DFT results

With PBEsol, we obtain for PbZrSr2O6 (No. 123) an average volume per atom of 14.7 A^3/atom. Calculations on Ga2MoSc (No. 25) ((001) in-plane biaxial strain of +2%, no out-of-plane cell relaxation) with PBE yield an average DOS within approximately ±0.2 eV of the Fermi level of 0.741 states/eV per atom, an average electron speed at the Fermi level of 2.965 10⁵ m/s, a strain energy of 10.24 meV per atom and a mean in-plane stress (negative in compression) of 4.865 GPa. With PBE, we obtain for rock-salt scandium monobismuthide an average DOS within approximately ±0.2 eV of the Fermi level of 0.195 states/eV per atom and an average electron speed at the Fermi level of 6.450 10⁵ m/s. Calculations on AlInB2N4 (No. 160) with PBEsol yield a conduction-band effective mass of 0.40 mₑ. With r2SCAN, we obtain for Ta3MoS5Se3 (Cm) (remark: doubtful) an average DOS within approximately ±0.4 eV of the Fermi level of 0.516 states/eV per atom. Calculations on Cd2MgSSe2 (No. 44) (biaxially strained by -2.4% in the (001) plane) with PBE yield a cell length a of 4.158 Å, a cell parameter along the b axis of 12.49 Å, a c-axis lattice parameter of 6.200 Å, a mass per unit volume of 4.529 g/cm^3, an average nearest-neighbour interatomic distance of 2.540 Å and a shortest bond length from Se to its first coordination sphere of 2.583 Å. With PBE, we obtain for Al2Zn (No. 164) ((0001) in-plane biaxial strain of -3%, no out-of-plane cell relaxation) (remark: doubtful: the k-mesh, or the interpolation on it, may be too coarse; without LO-TO splitting) an ω_max(Γ) of 282 cm^-1. With PBEsol, we obtain for Hg2Zn3S4Se (R3m) a formation energy per atom of -0.50 eV per atom. With PBEsol, we obtain for AlSb (aluminium antimonide) (No. 194) an average DOS within approximately ±0.2 eV of the Fermi level of 0.370 states/eV per atom, an average electron speed at the Fermi level of 8.192 10⁵ m/s and a total energy per atom referenced to the wurtzite (B4) structure of 126.4 meV per atom. With PBEsol, we obtain for PbTiBa2O6 (No. 123) a cell length a of 5.814 Å, a c-axis lattice parameter of 4.158 Å, a mass per unit volume of 7.393 g/cm^3 and an average nearest-neighbour interatomic distance of 2.177 Å. With r2SCAN, we obtain for Pd (palladium) (No. 225) an average volume per atom of 15.0 A^3/atom. As measured, it has a volume of 14.75 Å³/atom (diffraction). Calculations on MgTiO3 (magnesium titanium trioxide) (No. 148) (in the MgSiO3 lattice) with r2SCAN yield an elastic constant C33 of 447.1 GPa and an elastic constant C44 of 133.6 GPa.